Computed values

At the LDA level, SnTaS₃Se in Pm shows a theoretical band-gap energy of 0.00 eV.
At the rVV10 level, SbI3 in P-31m (on the lattice of RuI3) shows a C33 of 87.61 GPa, a C44 of 28.02 GPa and a Poisson's ratio (Voigt–Reuss–Hill average) of 0.348.
At the PET-OMAD-S (machine-learned potential) level, K₄Au₂PBi in Amm2 (+2% uniaxial strain along [100]) shows a cell volume per atom of 31.6 Å³/atom.
According to GAM, AlGa₂As₂P in P3m1 has an effective mass of electrons of 0.10 mₑ.
According to PET-MAD-S 1.6 (machine-learned potential), Pd6AuAg in P4/mmm has a Hill shear modulus of 40.42 GPa, a polycrystalline Young's modulus (Hill) of 111.3 GPa, a C11 of 180.3 GPa, a C12 of 137.0 GPa, a C13 of 134.4 GPa and a C33 of 182.6 GPa.
According to PBEsol, intermetallic Cu₁₂In₃Sn in P4/mmm has an enthalpy of formation of 0.02 eV/atom.
At the r2SCAN level, the hafnium zirconium vanadium nitride Hf₃Zr₂VN₆ in P3m1 (+2% biaxial strain in the (0001) plane) shows a theoretical band-gap energy of 0.00 eV.
At the PBE0 level, the barium silver nitride BaAgN in C2/c (+1.2% uniaxial strain along [010]) shows a theoretical minimum direct energy gap of 1.855 eV.
According to PBEsol, intermetallic Pd₇Cu in I4/mmm (on the lattice of Ag7Cu) has a C33 of 124.0 GPa, a C44 of 47.21 GPa, a Poisson's ratio (Voigt–Reuss–Hill average) of 0.345, a longitudinal wave speed cL in a polycrystal of 3.646 km s⁻¹, a speed of sound (shear waves, polycrystal) of 1.774 km s⁻¹ and a θD^el of 235.3 K.
At the HSE06+D3 level, Ga₂In₄Te₃Se₃ in P3m1 (at 8 GPa) shows a lattice parameter a of 3.899 Å, a c lattice constant of 23.54 Å, a ρ of 6.530 g/cm³, a mean nearest-neighbor separation of 2.575 Å, a min. In–1NN distance of 2.518 Å and a largest In–ligand distance in the first coordination shell of 2.718 Å.
At the LDA level, the lithium iron boride LiFe₂B₂ in I4/mmm shows an average DOS within approximately ±0.4 eV of the Fermi level of 0.567 states/eV per atom, an ω_max(Γ) of the simulation cell of 780.1 cm-1, a highest spin moment of any atom of 1.406 μ_B, a magnetocrystalline anisotropy energy (MAE, easy axis positive) of 0.085 meV/atom, a uniaxial magnetocrystalline anisotropy constant Ku (positive for easy axis) of 1.504 MJ/m³ and an orbital magnetic moment μL of the most magnetic species of 0.046 μ_B.
At the SevenNet-0 (machine-learned potential) level, intermetallic Mn₂RuPd₆ in Fmmm shows a bulk elastic modulus of 93 GPa.
At the LDA level, intermetallic RhGa₂ in Fm-3m shows a lowest optical phonon frequency at Γ (imaginary shown as negative) of 186.0 cm-1.
According to r2SCAN+SOC, intermetallic IrCu₄Ag in P3m1 has a theoretical band-gap energy of 0.00 eV.
At the r2SCAN level, NiAs-type ScTe in P6₃/mmc (+1.5% shear strain between [1-100] and [11-20]) shows a mean nearest-neighbor separation of 2.948 Å, a min. Sc–1NN distance of 2.948 Å and a largest Sc–ligand distance in the first coordination shell of 2.958 Å.
According to r2SCAN, Mg3MoO6 in R3 has a theoretical minimum direct energy gap of 2.962 eV.
At the LDA level, CrTiNbN3 in I4mm (remark: not the ground state) shows a cell volume per atom of 9.3 Å³/atom.
According to SevenNet-l3i5 (machine-learned potential), Ta₂VSiC₄ in R3m has a lowest optical phonon frequency at Γ (imaginary shown as negative) of 88.46 cm-1.
According to PET-OMat-S (machine-learned potential), the sodium zinc arsenide NaZn₄As₃ in R-3m (+0.8% uniaxial strain along [11-20]) has a ΔE vs. the undeformed cell of 0.304 meV/atom and a tension-positive uniaxial stress of 0.553 GPa.
At the HSE06 level, the lead oxide Pb₃O₄ in Pbam shows a largest Pb–ligand distance in the first coordination shell of 3.204 Å.
At the r2SCAN level, the nickel vanadium oxide NiVO₄ in Imma (+2.4% biaxial strain in the (001) plane, other dimensions held) shows a net magnetic moment μ of 0.17 Bohr magnetons per atom.
Experimentally, unstrained Si (Ia-3) has a volume of 18.26 Å³/atom (diffraction). At the HISS level, BC8 Si (+1.2% uniaxial strain along [001]) shows a cell volume per atom of 18.2 Å³/atom.
According to PBEsol, the indium vanadium fluoride In₂VF₆ in C2/m (no spin) has a cell volume per atom of 16.3 Å³/atom.
According to PET-OMat-S (machine-learned potential), intermetallic Au₃PdSn₃ in R-3 (remark: without LO-TO splitting) has a top zone-centre optical mode of 150 cm-1.
At the PET-OMAD-S (machine-learned potential) level, Sr₂Cs₂PAs in P4mm (-0.75% biaxial strain in the (001) plane) shows a cell volume per atom of 38.2 Å³/atom.
At the HSE06 level, M'-TaLuO₄ in P2/c (-1.5% biaxial strain in the (010) plane) (remark: doubtful: the result may have an error that comes from the set-up or the analysis) shows a median of the optical transition energies of 10.77 eV.
According to r2SCAN, intermetallic AuIn₂SnBi in P3m1 (+3% biaxial strain in the (0001) plane) has a lattice parameter a of 4.679 Å, a c lattice constant of 7.411 Å, a ρ of 8.914 g/cm³, a mean nearest-neighbor separation of 2.885 Å, a min. Sn–1NN distance of 2.958 Å and a largest Sn–ligand distance in the first coordination shell of 3.367 Å.
At the r2SCAN level, intermetallic Ru₇Co in R-3m (remark: doubtful) shows a cell volume per atom of 13.8 Å³/atom.
According to r2SCAN, CaGaNO in Pca21 has a median of the optical transition energies of 7.927 eV.
According to HSE06, Ga₄HgAs₄Se in R3m has a lattice parameter a of 4.053 Å, a c lattice constant of 50.54 Å, a ρ of 5.947 g/cm³, a mean nearest-neighbor separation of 2.465 Å, a min. Hg–1NN distance of 2.550 Å and a largest Hg–ligand distance in the first coordination shell of 2.680 Å.
At the HSE06 level, intermetallic Ti₃Al in P6₃/mmc (+5.4% shear strain between [1-100] and [0001]) (remark: doubtful: the cells may be in different spin or electronic states, so their differences needn't come from the stated change) shows a ΔE vs. the undeformed cell of 9.985 meV/atom.
According to AK13, C₁₈H₂₄N₂O₄ in P-1 (remark: doubtful) has an effective mass of electrons of 5.35 mₑ.